{"formula": "LiLuNiSi", "sg": "F-43m", "case": "on the lattice of LiScNiSi", "xc": "r2SCAN meta-GGA", "computed band gap E_g [eV]": 0.9}
{"formula": "FeCl2F6", "sg": "R-3", "case": "under 1.5 GPa pressure", "xc": "PBEsol+DMFT", "computed band gap E_g [eV]": 0.0}
{"formula": "GeSb4S7", "sg": "P-3m1", "xc": "r2SCANh", "computed band gap E_g [eV]": 0.9}
{"formula": "Cd5ZnSe3Te3", "sg": "P3m1", "xc": "r2SCAN meta-GGA", "computed band gap E_g [eV]": 0.7}
{"formula": "MgY5Mn3Ni3", "sg": "Imm2", "xc": "r2SCAN meta-GGA", "computed band gap E_g [eV]": 0.0}
{"formula": "CuGeSiP3", "sg": "Cm", "case": "(100) biaxial strain, ε = -1.5%", "xc": "HSE06 hybrid DFT", "computed band gap E_g [eV]": 0.0}
{"formula": "scheelite-type SrMoO4", "sg": "I41/a", "xc": "HISS", "computed band gap E_g [eV]": 6.0}
{"formula": "ordered TiGa0.5Al1.5", "sg": "R-3m", "case": "lattice fixed to that of Hf2GaAl3", "xc": "HSE03", "computed band gap E_g [eV]": 0.0}
{"formula": "α-UCdO4", "xc": "HSE06 hybrid DFT", "computed band gap E_g [eV]": 3.5}
{"formula": "CrSn2O6", "sg": "P42/mnm", "case": "-2.4% axial strain in the [110] direction", "xc": "HSE06 hybrid DFT", "computed band gap E_g [eV]": 2.2}
{"formula": "Li2EuGeS4", "sg": "I-42m", "case": "(100) biaxial strain, ε = +1.5%", "xc": "HSE06 hybrid DFT", "computed band gap E_g [eV]": 1.7, "experiment": "unstrained Li2EuGeS4 (I-42m): band gap = 2.54 eV"}
{"formula": "BaMnOsO6", "sg": "P312", "case": "(0001) biaxial strain, ε = -3%", "xc": "HSEsol", "computed band gap E_g [eV]": 0.0}
{"formula": "La4Zn2In", "sg": "R-3m", "xc": "r2SCAN meta-GGA", "computed band gap E_g [eV]": 0.0}
{"formula": "Na2AlNiO4", "sg": "P2/m", "case": "under 6 GPa pressure", "xc": "DFT (PBEsol)", "remark": "not the ground state", "computed band gap E_g [eV]": 0.0}
{"formula": "Mg3Hg4Se2Te5", "sg": "R3m", "xc": "HSE06 hybrid DFT", "computed band gap E_g [eV]": 0.6}
{"formula": "CdGeI4", "sg": "C2/m", "xc": "DD-PBE0", "computed band gap E_g [eV]": 2.7}